compound & symmetry & system & measured & functional & remark & calculated E$_{gap}$ [eV] \\
\hline
NNb$_{2}$O & R$\bar{3}$m & - & - & r²SCAN & - & 0.00 \\
ordered Cd$_{0.25}$Mg$_{0.75}$S & Cm & - & - & GGA-PBEsol & - & 2.57 \\
MgO$_{6}$SiSnZn & R3 & (1+1) SL & - & HSE06@PBE & - & 4.46 \\
iron dibromide (FeBr$_{2}$) & - & two-dimensional (2D) nanosheet, bilayer, 0° twist, Br atop Fe & - & DFT-LDA & - & 0.00 \\
molybdenum(IV) telluride (MoTe$_{2}$) & - & two-dimensional (2D) nanosheet, 180°-twisted bilayer with Te in the hollow position & - & r2SCAN+rVV10 & - & 1.19 \\
Sb$_{2}$Se$_{2}$Te & - & two-dimensional (2D) nanosheet, double layer, interlayer rotation 180°, Se at the Te top site & - & PBE+D3(BJ) & - & 0.49 \\
cubic strontium titanium trioxide & - & - & band gap = 3.3 eV (cubic perovskite, indirect, approximate) & GW (G0W0 from PBE) & - & 3.36 \\
GePbS$_{2}$Se$_{2}$Sn$_{2}$ & P4/mmm & (1+1) SL & - & DFT-LDA & - & 0.00 \\
AlLaLuO$_{6}$Y & R3 & (2+2) SL & - & r²SCAN & - & 4.57 \\
LaLu$_{2}$O$_{6}$Sc & P3m1 & (2+2) SL & - & PBEsol0 & doubtful: the k-points may have missed a band edge, or a crossing of bands & 5.27 \\
As$_{2}$CoCuP$_{2}$ & P1 & (4+4) SL & - & DFT-LDA & - & 0.00 \\
BaHf$_{2}$O$_{6}$Sr & P4/mmm & - & - & DFT-LDA & - & 3.59 \\
N$_{2}$OSiZr & Cc & - & - & WC & - & 3.27 \\
Cu$_{2}$NbRu$_{2}$TaTi$_{2}$ & Pmmm & (1+1) SL & - & DFT-LDA & - & 0.00 \\
hafnium(IV) sulfide (HfS$_{2}$) & - & two-dimensional (2D) nanosheet, bilayer, 0° twist, S atop Hf & - & PBE+D3(BJ) & - & 1.05 \\
anatase titanium(IV) oxide & - & - & band gap = 3.2 eV (anatase, bulk value) & HSEsol & - & 3.53 \\
SSe$_{5}$Zn$_{6}$ & Cm & - & - & DFT-LDA & - & 1.39 \\
CdCl2 & - & sheet, two layers, parallel, Cl over Cl & - & r2SCAN+D3(BJ) & - & 4.51 \\
SSeZr & - & two-dimensional (2D) nanosheet, bilayer, 0° twist, S atop Se & - & PBE+D3(BJ) & - & 0.48 \\
AlIn$_{2}$NSb$_{2}$ & I$\bar{4}$m2 & - & - & r2SCAN+D3(BJ) & - & 0.00 \\
SSeW & - & two-dimensional (2D) nanosheet, 180°-twisted bilayer with S in the hollow position & - & HSE06@PBE & - & 1.57 \\
AgCuNiSn & Pm & (2+2) SL & - & DFT-LDA & - & 0.00 \\
germanium carbide (GeC) & - & two-dimensional (2D) nanosheet, 180°-twisted bilayer with C in the hollow position & - & HSE & - & 1.84 \\
Li$_{2}$NbO$_{6}$Ta & R3 & (2+2) SL & - & AM05 & - & 3.36 \\
AlGa$_{2}$InO$_{6}$ & R3 & - & - & GW (G0W0 from PBE) & - & 4.75 \\
tungsten(IV) sulfide (WS$_{2}$) & - & two-dimensional (2D) nanosheet, two monolayers stacked with a 180° twist, sulfur above sulfur & - & SCAN & - & 1.81 \\
C$_{2}$SiW & P6$_{3}$mc & - & - & DFT-LDA & - & 0.00 \\
BrHf$_{2}$IN$_{2}$ & - & two-dimensional (2D) nanosheet & - & PBE+D3(BJ) & - & 1.00 \\
ordered In$_{0.5}$Ga$_{0.5}$N & Cm & - & In0.5Ga0.5N (alloy, wurtzite, P63mc): band gap = 1.75 eV (film, 295 K, optical absorption) & HSE06@PBE & - & 1.50 \\
BiSbSe$_{2}$Te & - & two-dimensional (2D) nanosheet, bilayer, 0° twist, Se atop Te & - & r2SCAN+rVV10 & - & 0.90 \\
GeO$_{8}$Si$_{2}$Sn & P$\bar{4}$m2 & (2+2) SL & - & HSE06@PBE & - & 5.20 \\
CdZnSe2 & P-4m2 & - & CdZnSe2 (alloy, F-43m): band gap = 2.1 eV (experimental value quoted from Adachi's 2009 compilation) & GGA-PBE & - & 0.70 \\